Pt2AgNiSi4 (Pm), (001) in-plane biaxial strain of -1.5% by DFT-PBEsol => average volume per atom 14 Å3/atom
AgAlSiTe2Se2 (P1) by hybrid DFT (HSE06) => average volume per atom 29 Å3/atom
ordered Cu2Te0.5Se2.5 (I4/m) by BEEF-vdW => average volume per atom 20 Å3/atom
TiRhP (Pnma) by hybrid DFT (HSE06) => average volume per atom 13 Å3/atom
Ba2IrPtIn4 (Amm2) by PET-OMat-S (machine-learned potential) => average volume per atom 28 Å3/atom
C10H8N2S2 (P2_1/c) by HSE06+D3 => average volume per atom 11 Å3/atom [lab value: volume = 10.94 Å³/atom (153 K, diffraction)]
C2H8N2 (P21/c), at 2 GPa by MACE-MPA-0+D3(BJ) (machine-learned potential) => average volume per atom 7 Å3/atom [lab value: C2H8N2 (P21/c) at ambient pressure: volume = 6.70 Å³/atom (296 K, diffraction)]
LiAgAlGaS4 (I-4) by DFT-PBEsol => average volume per atom 20 Å3/atom
In3NAsSb (Cm), Cm configuration, 67% heteroatomic pairs by SevenNet-0 (machine-learned potential) => average volume per atom 27 Å3/atom
InGa4P2As3 (Imm2), -1.5% biaxial strain in the (001) plane by DFT (r2SCAN) => average volume per atom 22 Å3/atom
Ag2CuPO4 (P1) by BEEF-vdW => average volume per atom 14 Å3/atom
B2 PdIn by DFT-PBEsol => average volume per atom 17 Å3/atom
PbNiBiF (P4/nmm), +0.75% uniaxial strain along [001] by DFT-PBEsol => average volume per atom 20 Å3/atom
ReSTe (F-43m), +2% biaxial strain in the (111) plane by DFT (r2SCAN) => average volume per atom 22 Å3/atom [lab value: unstrained ReSTe (F-43m): volume = 21.11 Å³/atom (296 K, diffraction)]
BaCu2O2 (I4_1/amd), (001) in-plane biaxial strain of +2% by rigid-ion Morse (force field) (remark: doubtful: it relaxed to a cell whose proportions differ from the given one's by over 8%) => average volume per atom 17 Å3/atom [lab value: unstrained BaCu2O2 (I41/amd): volume = 16.48 Å³/atom (diffraction)]
SrSn5Te6 (C2/m) by PET-OMat-S (machine-learned potential) => average volume per atom 34 Å3/atom
C2MgN2Se2 (P21/c) by rVV10 => average volume per atom 20 Å3/atom
C8H7NTe2 (P2_1) by rVV10 => average volume per atom 13 Å3/atom
Au3AsSeS2 (Cm) by r2SCAN+rVV10 => average volume per atom 22 Å3/atom
Nb2MoNi (Fm-3m) by PET-OMat-S (machine-learned potential) => average volume per atom 16 Å3/atom
In3BN2As2 (Pmm2) by PET-MAD-S 1.6 (machine-learned potential) => average volume per atom 18 Å3/atom
moganite (silicon dioxide), (010) in-plane biaxial strain of -0.8% by BKS (force field) (remark: doubtful) => average volume per atom 12 Å3/atom [lab value: unstrained SiO2 (C2/c): volume = 12.67 Å³/atom (298 K, diffraction)]
FeZn6 (Fm-3m), (111) in-plane biaxial strain of +2% by DFT-PBEsol => average volume per atom 14 Å3/atom
Ti2Si2O7 (C2/m) by DFT-PBEsol => average volume per atom 11 Å3/atom
CdAlBSnO6 (R3) by PET-OMat-S (machine-learned potential) => average volume per atom 12 Å3/atom
Hf3Pb2 (P4/mbm) by DFT (r2SCAN) => average volume per atom 23 Å3/atom
CaLa2ZrO6 (R-3) by hybrid DFT (HSE06) => average volume per atom 15 Å3/atom
wurtzite magnesium selenide, -0.75% [11-20] uniaxial strain by WC => average volume per atom 27 Å3/atom
In6AsSb5 (Pmmm) by DFT-PBEsol => average volume per atom 25 Å3/atom
β-tungsten monoboride, (001) in-plane biaxial strain of +1.2% by N12 => average volume per atom 11 Å3/atom [lab value: unstrained WB (I41/amd): volume = 10.27 Å³/atom (diffraction)]
AgSnCl3 (P1) by DFT-PBEsol => average volume per atom 30 Å3/atom
C13H9BrN2O2Se (P21/c) by rVV10 => average volume per atom 11 Å3/atom